First-principles data

We ran r²SCAN on Sr<sub>2</sub>H<sub>3</sub>I (P-3m1, No. 164) and found that its net spin moment is 0.00 μ_B/atom. We ran r²SCAN+rVV10 on CsZr<sub>2</sub>Br<sub>9</sub> (cesium zirconium bromide) (P2/c, No. 13) and found that its net spin moment is 0.00 μ_B/atom. When the ordered Gd<sub>3</sub>Ga<sub>0.875</sub>Al<sub>0.125</sub>O<sub>6</sub>(11-1) surface (Cm, No. 8) is calculated with r²SCAN (remark: may be polar), the surface energy is 1.32 J/m^2. When InRb<sub>2</sub>Ge<sub>4</sub>As<sub>7</sub> (Cm, No. 8) is calculated with r²SCAN, the net spin moment is 0.00 μ_B/atom. We ran r²SCAN on Mg<sub>2</sub>ZnO<sub>3</sub> (magnesium zinc oxide) (P-3m1, No. 164) (remark: without LO-TO splitting) and found that its highest optical phonon frequency at Γ is 635 cm-1. We ran r²SCANh on ZnMoN2 (P63mc) and found that its volume is 10.4 A^3/atom. When a (01-12) slab of Ti<sub>2</sub>V<sub>4</sub>O<sub>9</sub> (titanium vanadium oxide) (P-3c1, No. 165) is calculated with r²SCAN+rVV10, the electron affinity χ from a semilocal functional is 3.34 eV and the semilocal IP is 4.07 eV. When KC4O3N2H4Br (P21/c) is calculated with r²SCAN, the compression modulus is 15 GPa. We ran r²SCAN on Zr<sub>3</sub>BN (Cmcm, No. 63) and found that its calculated density is 6.60 g/cm³, its signed distance to the hull of all other phases (positive above) is 74 meV atom⁻¹, its cohesive energy of the solid is 6.68 eV/atom and its density of states at the Fermi energy is 0.54 per eV per atom. We ran r²SCAN+rVV10 on the (101) surface of ZrAsS (P4/nmm) and found that its surface energy is 0.86 J/m^2. We ran r²SCAN on V<sub>3</sub>SiC<sub>2</sub> (P6<sub>3</sub>/mmc, No. 194) and found that its surface energy for the energetically favored orientation and termination is 1.72 J/m^2 and its work function of the most stable termination of the lowest-energy surface is 4.17 eV. When TlTaS3 (Pnma) is calculated with r²SCAN+rVV10, the calculated density is 6.96 g/cm³, the signed distance to the hull of all other phases (positive above) is -36 meV atom⁻¹ and the cohesive energy of the solid is 4.94 eV/atom. When ZnBeGe<sub>2</sub>As<sub>4</sub> (I-42m, No. 121) is calculated with r²SCAN, the calculated min. direct gap is 0.34 eV and the calculated fundamental gap including spin–orbit effects is 0.00 eV. We ran GW (G₀W₀@HSE06) on SnHgAg<sub>2</sub>TeSe<sub>3</sub> (Cm, No. 8) (start: HSE06) and found that its calculated electronic band gap is 0.32 eV. We ran r²SCAN on the intermetallic Ta<sub>2</sub>MoBe<sub>2</sub>(301) surface (P4/mbm, No. 127) and found that its surface energy is 3.30 J/m^2. When Zr6PdZn (Pm-3) is calculated with r²SCAN, the elastic shear modulus is 29 GPa and the tensile modulus is 81 GPa. When ordered MgSe<sub>0.5</sub>S<sub>0.5</sub> (P-4m2, No. 115) is calculated with r²SCANh, the volume is 24.4 A^3/atom. When Cs<sub>2</sub>GeO<sub>2</sub>Se (P2<sub>1</sub>/c, No. 14) is calculated with r²SCAN+rVV10, the calculated density is 4.61 g/cm³, the signed distance to the hull of all other phases (positive above) is 21 meV atom⁻¹ and the cohesive energy of the solid is 3.99 eV/atom. When Na<sub>2</sub>AgSb (sodium silver antimonide) (Cmcm, No. 63) is calculated with r²SCAN+rVV10, the net spin moment is 0.00 μ_B/atom. We ran the study of adsorption in HSE06 (starting from r²SCAN's structures) on a (100) slab of Pd<sub>6</sub>Se (palladium selenide) (Pnma, No. 62) (remark: on one of two sides that nearly tie) and found that its ΔE<sub>ads</sub>(CH<sub>3</sub>) at the HSE06 level is 0.64 eV and its atomic carbon adsorption energy minus CH<sub>3</sub> adsorption energy with the HSE06 hybrid functional is 0.38 eV. When a (11-20) slab of Rh<sub>2</sub>BiSb (rhodium bismuth antimonide) (P-6m2, No. 187) is calculated with GGA-PBEsol, the electron work function is 4.62 eV. When SrHfP<sub>2</sub>O<sub>8</sub> (C2/m, No. 12) is calculated with r²SCAN, the volume is 13.9 A^3/atom. We ran r²SCAN on intermetallic Ti<sub>8</sub>W<sub>56</sub>Ga (R3m, No. 160) (without spin polarization) and found that its volume is 15.9 A^3/atom. In the lab, C4H10N2S (P21/c) shows a volume of 9.21 Å³/atom (100 K, diffraction). When C<sub>4</sub>H<sub>10</sub>N<sub>2</sub>S (P2<sub>1</sub>/c, No. 14) is calculated with r²SCAN+rVV10, the volume is 8.8 A^3/atom.